DFT results

Within r²SCAN, substitutional Ga on the Ge site in BaPd3Ge (Imma, orthorhombic) (1 in 6) is found to have a density of states within about 0.4 eV of the Fermi level of 0.372 states/eV per atom.
Within r²SCAN, substitutional Cd on the Zn site (site 2 of 3) in Ca2Pt3PdZn4 (P-4m2, tetragonal) (1 in 16) is found to have a lattice constant a of 4.173 Å, a lattice constant c of 10.67 Å, a mean distance from the doped site to its 4 nearest neighbours of 2.683 Å and a change in volume per atom of 0.907 %.
Within DFT-LDA, substitutional Li on the vanadium site in spinel Mg2VO4 (1 in 4) (remark: doubtful: it includes the strain energy of another functional's geometry) is found to have a substitution energy of 2.34 eV.
The (11-20) surface of LaYCu2Si2 (P-3m1) (4.1 Å film) was studied in r²SCAN (remark: doubtful: the cells may differ in a second way, such as a distortion that only some of them made, so their differences needn't come from the stated change), where its surface energy equals 1.42 J/m².
a (100)-oriented LuPb2 surface (I4/mmm, tetragonal) (11.5 Å film) was studied in r²SCAN, where its surface energy equals 0.73 J/m².
Substitutional Nb on the Cu site in L12-ordered Au3Cu (1 in 8) was studied in PET-OMAD-S (machine-learned potential), where its substitution energy equals 0.26 eV.
A neutral Ta vacancy (next to 12 Mn and 4 Ta) in TaMn3 (P3m1) (36-atom cell, Ta-rich) was studied in SOGGA (remark: not the ground state; doubtful: it includes the strain energy of another functional's geometry), where its formation energy equals 4.92 eV.
Substitutional In on the Cd site in FrCdCl3 (Pm-3m, cubic) (1 in 8) was studied in AM05+U, where its calculated widest gap near the Fermi level equals 1.216 eV and its calculated gap between filled and empty levels equals 0.000 eV.
RuCoAl2 (Cmmm, orthorhombic) was studied in SG4, where its elastic constant C33 equals 343.1 GPa, its elastic constant C44 equals 135.7 GPa, its Poisson's ratio (Hill average) equals 0.254, its longitudinal speed of sound in a polycrystal equals 7.089 km/s, its transverse speed of sound in a polycrystal equals 4.071 km/s and its elastic Debye temperature equals 583.1 K.
Within GGA-PBEsol, Pb substituting for In in La6In2NF (Fm-3m) (1 in 8) is found to have a density of states within about 0.4 eV of the Fermi level of 0.742 states/eV per atom.
Substitutional Hf on the Ta site in MgTaRu2 (Fm-3m, cubic) (25% Hf) was studied in GGA-PBEsol (remark: doubtful: differences from other cells or methods may come from unequal k-meshes, smearings or other settings), where its density of states within about 0.4 eV of the Fermi level equals 0.794 states/eV per atom.
Within r2SCAN+SOC, a (010)-oriented Nb2Te3 surface (P2_1/m, monoclinic) (7.2 Å film) is found to have a calculated band gap of 0.00 eV.
Within GGA-PBEsol, CoCuIn3 (P3m1, trigonal) is found to have a bulk modulus of 102 GPa.
Ti2MoCr3 (P4/mmm, tetragonal) was studied in r²SCAN (remark: doubtful: a missing or small moment may come from starting with too little spin, or none), where its volume equals 13.6 Å³ per atom.
CeAl (Cmcm, orthorhombic) was studied in GGA-PBEsol, where its lattice constant a equals 9.340 Å, its lattice constant b equals 7.318 Å, its lattice constant c equals 5.212 Å, its density equals 6.231 g/cm³, its mean distance to the nearest neighbour equals 2.830 Å and its shortest distance between two atoms equals 2.606 Å. As measured, it has a = 9.29, b = 7.684, c = 5.737 Å (powder X-ray diffraction, on the paper's own axes) and a density of 5.411 g/cm³ (rhombic, X-ray density).
A neutral Y vacancy (site 1 of 2) in Y3Au7Ga4 (P-1, triclinic) (28-atom cell) was studied in r²SCAN, where its density of states within about 0.4 eV of the Fermi level equals 0.433 states/eV per atom.
Substitutional Pb on the As site in filled skutterudite LaRu4As12 (Im-3, cubic) (1 in 24) was studied in rev-vdW-DF2, where its density of states within about 0.4 eV of the Fermi level equals 0.389 states/eV per atom.
a (010)-oriented Cs2PbSbH surface (P2_1/m, monoclinic) (13.9 Å film) was studied in GGA-PBEsol, where its surface energy equals 0.32 J/m².
A two-dimensional crystal of Pd2Se3 (Cmcm, orthorhombic) (1 layer) was studied in HSE06+D3, where its electron affinity equals 4.11 eV.
A sheet of RhGaSe3 (P21/m) (3 layers) was studied in HSE06+D3, where its electron affinity equals 4.43 eV.
A neutral Mn vacancy in MnO (R-3m, rhombohedral) (under -3.6% of biaxial strain in the (0001) plane, 28-atom cell) was studied in r²SCAN, where its net spin moment of the cell equals 3.001 μB and its largest spin moment on one atom equals 4.425 μB.
A neutral Cu-on-Fe antisite in LaFe4Cu3O12 (Im-3) (40-atom cell) was studied in GGA-PBEsol (remark: doubtful: the run may have ended in a false, metastable or unconverged electronic or spin state), where its spin polarisation near the Fermi level equals -26.12 % and its net spin moment of the cell equals 18.23 μB.
Within HSE03, NbW4 (C2/m, monoclinic) is found to have a calculated band gap of 0.00 eV.
Within PBEsol+DMFT, a (100)-oriented Fe2PtNi surface (I4/mmm, tetragonal) (7.3 Å film) is found to have a largest lasting moment of a d shell in the paramagnet of 2.856 μB and a largest instantaneous moment of a d shell of 2.975 μB.